DFT results

r2SCAN+rVV10 gives C18H10F4I2OS (space group P-1) an electrons per atom (filled shells, C 2p) of 2.7, a band centre from the valence band top (filled shells, C 2p) of -4.81 eV, an electrons per atom (filled shells, H 1s) of 0.7, a band centre from the valence band top (filled shells, H 1s) of -5.60 eV, an electrons per atom (filled shells, O 2p) of 4.8 and a band centre from the valence band top (filled shells, O 2p) of -2.83 eV.
r2SCAN+U predicts that LiCoAlF$_{6}$ (space group P4$_{2}$nm) has a volume of 10.3 Å³/atom.
r2SCAN+rVV10 predicts that Ra$_{3}$Sb$_{2}$S$_{8}$ (space group P-3m1) has a nearest neighbours (Sb–S) of 2.30 Å and a nearest neighbours (Ra–S) of 3.09 Å.
r2SCAN gives PdPtZn$_{2}$ (space group P4/mmm) a resistivity times mean free path along worst axis of 14.7 ×10⁻¹⁶ Ω m².
r2SCAN shifted to the HSE06 gap predicts that W$_{3}$TeO$_{12}$ (space group P1) has a refractive index at 589 nm (at 29° from b) of 2.32, a refractive index at 589 nm (at 34° from c) of 2.35 and a refractive index at 589 nm (at 14° from a) of 2.37.
r2SCAN predicts that SrCaIr2Si2 (space group P4mm) has a shear modulus of 42.4 GPa, a Young's modulus of 98.5 GPa, a Poisson ratio of 0.16, a density of 7.14 g/cm³, a hydrostatic bulk modulus of 25.0 GPa and a universal anisotropy index of 5.8.
r2SCAN+rVV10 gives C$_{14}$H$_{22}$Cd$_{2}$N$_{6}$O$_{12}$ (space group P-1) a field gradient Vzz (Cd) of -11.6 ×10²¹ V/m² and a field gradient's asymmetry (Cd) of 0.49.
r2SCAN predicts that SrGa$_{3}$Al (space group I4mm) has a bulk modulus of 58 GPa.
r2SCAN predicts that Ti$_{3}$NbSn$_{2}$ (space group Cmmm) has an elastic constant (C44) of 70.9 GPa, an elastic constant (C55) of 87.4 GPa and an elastic constant (C66) of 54.1 GPa.
r2SCAN+U predicts that BaSr7Cu3Co5O24 (space group Cm) has an electrons per atom (filled shells, Ba 5p) of 5.9, a band centre from the Fermi level (filled shells, Ba 5p) of -9.93 eV, an electrons per atom (filled shells, Cu 3d) of 8.9, a band centre from the Fermi level (filled shells, Cu 3d) of -3.44 eV, an electrons per atom (filled shells, Co 3d) of 6.8 and a band centre from the Fermi level (filled shells, Co 3d) of -4.81 eV.
r2SCAN gives melilite-type Na$_{2}$LiBe$_{2}$F$_{7}$ a mean Bader basin volume (Na) of 8.7 Å³, a mean Bader basin volume (Li) of 2.8 Å³, a mean Bader basin volume (Be) of 1.3 Å³ and a mean Bader basin volume (F) of 16.2 Å³.
r2SCAN predicts that CeMnSi2 (space group Cmcm) has a mean Bader charge (Ce) of 1.41 e, a mean Bader charge (Mn) of 0.34 e and a mean Bader charge (Si) of -0.88 e.
r2SCAN gives La$_{2}$AgAu$_{6}$ (space group P-3m1) a width of hyperbolic range of 0.00 eV and a mean interband ε2 from 800 to 2500 nm of 33.
r2SCAN gives IrAl$_{3}$ (space group P6$_{3}$/mmc) a plasma frequency of 3.45 eV, a rms Fermi velocity of 5.52 ×10⁵ m/s, a resistivity times mean free path of 27.6 ×10⁻¹⁶ Ω m², a lowest plasma frequency of 3.37 eV, a highest plasma frequency of 3.60 eV and a resistivity times mean free path along best axis of 19.7 ×10⁻¹⁶ Ω m².
r2SCAN+rVV10 gives Na$_{2}$H$_{2}$P$_{2}$O$_{7}$·6H$_{2}$O (space group C2/c) an elastic constant (C44) of 14.5 GPa, an elastic constant (C55) of 15.0 GPa, an elastic constant (C66) of 12.2 GPa, an elastic constant (C15) of 4.3 GPa, an elastic constant (C25) of 1.1 GPa and an elastic constant (C35) of 0.4 GPa.
r2SCAN predicts that NbVSi (space group Pnma) has a nearest neighbours (V–Si) of 2.44 Å and a nearest neighbours (Nb–Si) of 2.60 Å.
r2SCAN+rVV10 gives K$_{2}$PtI$_{6}$ (space group P4/mnc) a gap slope with pressure of -62.9 meV/GPa, a theoretical gap slope with log volume of 1.06 eV, a theoretical least direct gap slope with log volume of 1.08 eV and a hydrostatic bulk modulus of 16.8 GPa.
r2SCAN+rVV10 gives C$_{14}$H$_{26}$CoO$_{6}$ (space group P-1) an elastic constant (C45) of 2.5 GPa, an elastic constant (C46) of 1.5 GPa and an elastic constant (C56) of 3.8 GPa.
r2SCAN+U predicts that VMoO$_{5}$ (space group P-1) has a volume of 16.0 Å³/atom. When VMoO5 (P4/n) is measured, the volume is 13.30 Å³/atom (diffraction).
r2SCAN predicts that La$_{2}$RuIr$_{3}$Sb$_{4}$ (space group P-4m2) has a states at Fermi level with spin-orbit coupling of 0.52 per eV per atom.
r2SCAN gives TiNbIn (space group C2/m) a colour CIELAB (L*) of 78, a colour CIELAB (a*) of -2, a colour CIELAB (b*) of 1 and a colour CIELAB (C*) of 2.
r2SCAN predicts that K$_{2}$Li$_{2}$PuO$_{4}$ (space group C2/m) has a magnetic moment of 0.00 μB/atom.
r2SCAN+U+rVV10 predicts that NaWCl$_{6}$ (space group C2/c) has a magnetic moment of 0.00 μB/atom.
r2SCAN+U+rVV10 shifted to the HSE06 gap predicts that TlCrH$_{2}$Cl$_{8}$ (space group P-1) has a refractive index at long wavelengths of 1.94, an electronic permittivity of 3.76, a refractive index at 589 nm of 2.01, a birefringence at long wavelengths of 0.211, a birefringence at 589 nm of 0.235 and a Abbe number of 16.